Calculations on K3 Nd1 O6 Sm2 (space group C2/m) with r²SCAN yield an electron effective mass at 12° from [101] of 0.69 m0 and an electron effective mass perpendicular to that direction of 0.70 m0.
In experiments on Fe0.75Co0.25 (alloy, Im-3m), the saturation moment per atom is 2.45 μB (magnetization). With r²SCAN, we obtain for Co1 Fe3 (space group Cmme) a magnetization M of 2.48 μB per atom.
With r²SCAN, we obtain for Au7 Ba12 Sr1 (space group R-3) a V_zz(Sr) of -0.63 ×10²¹ V/m², a quadrupole asymmetry parameter for strontium of 0.00, an absolute value of the nuclear quadrupole coupling constant of strontium of 4.66 MHz and a max. NQR freq. (Sr) of 0.777 MHz.
Calculations on Br2 Se1 Sr2 (space group R-3m) with r2SCAN+rVV10 yield a first-neighbor distance r(Sr–Br) of 3.03 Å and a first-neighbor distance r(Sr–Se) of 3.14 Å.
Calculations on Na1 S6 Sm2 U1 (space group R3) with r2SCAN+rVV10 shifted to the HSE06 gap (remark: 4f levels left out) yield a threshold energy for direct absorption of 1 per micrometer of 3.28 eV, a calculated absorption onset relative to the band gap of 0.42 eV, a threshold energy for direct absorption of 10 per micrometer of 3.65 eV, an α_direct at λ = 589 nm of 0.00 per μm and a theoretical maximum power conversion efficiency of a 0.5 μm thick solar cell from direct absorption of 2.4 %.
Calculations on L21 ScPd2In with r²SCAN yield a compression modulus of 133 GPa.
Calculations on Sc6IrIn5 (space group Immm) with r²SCAN yield a compression modulus of 78 GPa.
Calculations on Er1 Sb1 Zr1 (space group I4/mmm) with r²SCAN yield a heat of formation of -0.91 eV per atom.
With r²SCAN, we obtain for La1 Rh1 Sn5 (space group P4/mmm) a spectral width of the indefinite-permittivity range of 0.00 eV and an absorptive part ε_2 of the interband dielectric function averaged from 800 to 2500 nm of 49.
Calculations on Cu1 La2 N2 (space group I4/mmm) with r²SCAN yield a La 5d projected DOS at the Fermi level (states/eV per La atom) of 0.46, a La 4f projected DOS at the Fermi level (states/eV per La atom) of 0.081, a Cu 3d projected DOS at the Fermi level (states/eV per Cu atom) of 0.061 and a N 2p projected DOS at the Fermi level (states/eV per N atom) of 0.067.
Calculations on Ra2AmB6O12 (space group R-3) with r²SCAN yield a net magnetization of 0.28 T and a spin polarization at the Fermi level of 90 %.
With r²SCAN, we obtain for V3Mo2Ru (space group Cmmm) an absorptive part ε_2 of the interband dielectric function averaged from 800 to 2500 nm of 46.
Calculations on Au2 K1 Na3 P2 (space group Pm) with r²SCAN yield an electron effective mass m_e* along the b direction of 0.098 m0, a m_e* at 3° from c of 0.48 m0 and an electron effective mass at 3° from the normal to the bc plane of 0.81 m0.
Calculations on Sc6Rh5Zn (space group Immm) with r²SCAN yield a bare plasma frequency ω_pl of 3.87 eV, a Fermi-surface rms average of v_F of 4.43 ×10⁵ m/s, a resistivity–mean free path product (ρλ) of 15.2 ×10⁻¹⁶ Ω m², a lowest plasma frequency ω_p of 3.44 eV, an ω_p,max of 4.10 eV and a resistivity scaling figure of merit ρλ for the best axis of 13.7 ×10⁻¹⁶ Ω m².
With r²SCAN, we obtain for Ru2GaB (space group Cmcm) a mean Ru Bader volume of 14.6 Å³, a mean Ga Bader volume of 10.7 Å³ and a mean B Bader volume of 7.3 Å³.
With r2SCAN+rVV10, we obtain for Mn1 Na2 Se2 (space group Ibam) a V_zz(Na) of -0.56 ×10²¹ V/m², a quadrupole asymmetry parameter for sodium of 0.21, an absolute value of the nuclear quadrupole coupling constant of sodium of 1.41 MHz, a max. NQR freq. (Na) of 0.709 MHz, a V_zz(Mn) of 1.69 ×10²¹ V/m² and a quadrupole asymmetry parameter for manganese of 0.32.
With r2SCAN+U, we obtain for H2 Mn1 O8 Se2 (space group P21/c) an O 2p electron count per atom (filled states) of 4.9 and a VBM-referenced center of mass of the occupied O 2p partial DOS of -3.69 eV.
Calculations on ScCrO3 (space group P213) with HSE yield a calculated bandgap of 4.48 eV.
With r2SCAN+rVV10, we obtain for Ag6 S8 Ta1 V1 (space group P-4m2) a first-neighbor distance r(V–S) of 2.24 Å, a first-neighbor distance r(Ta–S) of 2.33 Å and a first-neighbor distance r(Ag–S) of 2.48 Å.
Calculations on Mo1 S4 Se2 Te2 W3 (space group P3m1) with r2SCAN+rVV10 yield a heat of formation of -0.59 eV per atom.
With r2SCAN+rVV10, we obtain for C16H32N4O8S2 (space group P-1) a m_e* at 10° from a of 22 m0.
With r²SCAN, we obtain for Ni3 Sb5 Te1 (space group P2/m) a N(E_F) of 0.40 per eV per atom.
Calculations on Co3 Cr1 O8 (space group Cc) with r2SCAN+U yield a valence-band separation E_v1 − E_v2 within the VBM spin channel of 0.06 eV.
With r2SCAN+rVV10, we obtain for La2SnTe (space group R-3m) a V_zz(La) of 0.31 ×10²¹ V/m², a quadrupole asymmetry parameter for lanthanum of 0.00, an absolute value of the nuclear quadrupole coupling constant of lanthanum of 1.53 MHz, a max. NQR freq. (La) of 0.328 MHz, a V_zz(Sn) of 0.67 ×10²¹ V/m² and a quadrupole asymmetry parameter for tin of 0.00.
Calculations on Au1 Ba1 Bi1 (space group I41md) with HSE yield a calculated bandgap of 0.00 eV.
Calculations on Co2 Sb2 Y1 (space group P4/nmm) with r²SCAN yield a first-neighbor distance r(Co–Sb) of 2.45 Å and a first-neighbor distance r(Y–Co) of 3.21 Å.
With r2SCAN+U, we obtain for Rh2O3(II)-type Fe2O3 (space group Pbcn) a valence-band separation E_v1 − E_v2 within the VBM spin channel of 0.02 eV.
Calculations on Bi3 C2 La7 (space group Cmmm) with r2SCAN+rVV10 yield a first-neighbor distance r(La–C) of 2.40 Å and a first-neighbor distance r(La–Bi) of 3.48 Å.
With r2SCAN + spin-orbit coupling, we obtain for Ba2 Ca2 O1 Sb2 (space group I4/mmm) a VB spin splitting of 0.00 meV, an α (VB spin splitting) of 0.00 eV Å, a conduction-electron spin splitting of 0.00 meV and a coefficient α of the linear-in-k spin splitting in the conduction band of 0.00 eV Å.
With r²SCAN, we obtain for SrAl2As2 (space group P2/m) a mean atomic volume of 24.7 Å^3/atom.
Calculations on TiTa2Nb3 (space group C2/m) with r²SCAN yield a reflectivity at 450 nm of 50 %, a reflectivity at 550 nm of 46 %, a reflectivity at 633 nm of 55 % and a reflectivity at 650 nm of 59 %.
Calculations on Ga2 In1 Ru1 Sc4 (space group R-3m) with r²SCAN yield a V_zz(Ru) of 5.85 ×10²¹ V/m², a quadrupole asymmetry parameter for ruthenium of 0.00, an absolute value of the nuclear quadrupole coupling constant of ruthenium of 65.1 MHz, a max. NQR freq. (Ru) of 19.5 MHz, a V_zz(In) of -4.69 ×10²¹ V/m² and a quadrupole asymmetry parameter for indium of 0.00.